{"formula": "hexagonal SrCd2Ag3", "sg": "P6/mmm, no. 191", "xc": "DFT (r2SCAN)", "calculated band gap [eV]": 0.0}
{"formula": "trigonal ordered Ba0.5Sr0.5AgAs", "sg": "P-3m1, no. 164", "case": "lattice fixed to that of BaSrAg2P2", "xc": "DFT (r2SCAN)", "calculated band gap [eV]": 0.2}
{"formula": "rhombohedral NiZrO3", "sg": "R-3, no. 148", "case": "(10-10) biaxial strain, ε = +1.5%", "xc": "DFT (PBEsol)", "calculated band gap [eV]": 1.0}
{"formula": "Rb2CdThSe4", "sg": "P2/m", "xc": "DD-PBE0", "calculated band gap [eV]": 2.6}
{"formula": "orthorhombic FeRu3Ga12", "sg": "Amm2, no. 38", "xc": "HISS", "calculated band gap [eV]": 0.9}
{"formula": "MgAg3", "sg": "I4/mmm", "xc": "hybrid DFT (HSE06)", "calculated band gap [eV]": 0.0}
{"formula": "β-cristobalite-type GeO2", "sg": "I-42d, no. 122", "case": "+3% biaxial strain parallel to (001), zero out-of-plane strain", "xc": "DD-RSH-CAM", "calculated band gap [eV]": 8.4, "expt.": "unstrained GeO2 (rutile, P42/mnm): band gap = 4.68 eV"}
{"formula": "tetragonal ordered Mg0.5Cd0.25Zn0.25S", "sg": "P-42m, no. 111", "xc": "TASK", "calculated band gap [eV]": 4.1}
{"formula": "trigonal Cs2PuCl6", "sg": "P-3m1, no. 164", "case": "+2.4% biaxial strain parallel to (11-20), zero out-of-plane strain", "xc": "PBE0", "calculated band gap [eV]": 3.8}
{"formula": "monoclinic CdV2Te4", "sg": "C2/m, no. 12", "xc": "hybrid DFT (HSE06)", "calculated band gap [eV]": 0.0}
{"formula": "cubic NbLiCu4", "sg": "F-43m, no. 216", "xc": "r2SCAN+SOC", "calculated band gap [eV]": 0.0}
{"formula": "trigonal ordered Cd0.75Zn0.25S0.125Se0.875", "sg": "P3m1, no. 156", "xc": "DFT (PBEsol)", "calculated band gap [eV]": 0.6}
{"formula": "rhombohedral CdCo3O4", "sg": "R3m, no. 160", "xc": "hybrid DFT (HSE06)", "remark": "not the ground state; doubtful", "calculated band gap [eV]": 0.9}
{"formula": "orthorhombic ordered GaP0.2As0.8", "sg": "Imm2, no. 44", "xc": "MGGAC", "calculated band gap [eV]": 2.1, "expt.": "GaP0.2As0.8 (alloy, F-43m): band gap = 1.62 eV (300 K)"}
{"formula": "monoclinic MgSc2HfN4", "sg": "P2/m, no. 10", "case": "+1% axial strain in the [100] direction", "xc": "HISS+SOC", "calculated band gap [eV]": 1.2}
{"formula": "rhombohedral Sc2CS", "sg": "R3m, no. 160", "case": "(0001) biaxial strain, ε = -1%", "xc": "r2SCANh", "calculated band gap [eV]": 1.0}
{"formula": "rhombohedral ordered SnS0.25Se0.75", "sg": "R-3m, no. 166", "case": "-2.4% axial strain in the [1-100] direction", "xc": "LC-ωPBE+SOC", "remark": "doubtful: the cells may be in different spin or electronic states, so their differences needn't come from the stated change", "calculated band gap [eV]": 0.3, "expt.": "unstrained SnS0.25Se0.75 (alloy, Pnma): band gap = 0.99 eV (77 K)"}
{"formula": "cubic NaYRuH6", "sg": "F-43m, no. 216", "case": "(111) biaxial strain, ε = -0.8%", "xc": "WC", "calculated band gap [eV]": 2.5}
{"formula": "B4N2PAs", "sg": "P3m1", "case": "at 6 GPa", "xc": "GFN1-xTB (tight binding)", "calculated band gap [eV]": 0.5}
{"formula": "rhombohedral YBr3", "sg": "R-3, no. 148", "xc": "r2SCAN+D3(BJ)", "calculated band gap [eV]": 4.3}
{"formula": "trigonal ordered Zn0.5Hg0.5Se0.25Te0.75", "sg": "P3m1, no. 156", "case": "(10-10) biaxial strain, ε = -2.4%", "xc": "hybrid DFT (HSE06)", "calculated band gap [eV]": 0.4}
{"formula": "rhombohedral Mg4SnSe2Te3", "sg": "R3m, no. 160", "case": "+2% biaxial strain parallel to (0001), zero out-of-plane strain", "xc": "HISS+SOC", "calculated band gap [eV]": 0.5}
{"formula": "tetragonal Sc2CoIn", "sg": "P4/mmm, no. 123", "case": "(100) biaxial strain, ε = -0.5%", "xc": "hybrid DFT (HSE06)", "calculated band gap [eV]": 0.0}
{"formula": "K2ScO6Cl", "sg": "Fm-3m", "xc": "GW (G₀W₀@HSE06)", "calculated band gap [eV]": 3.5}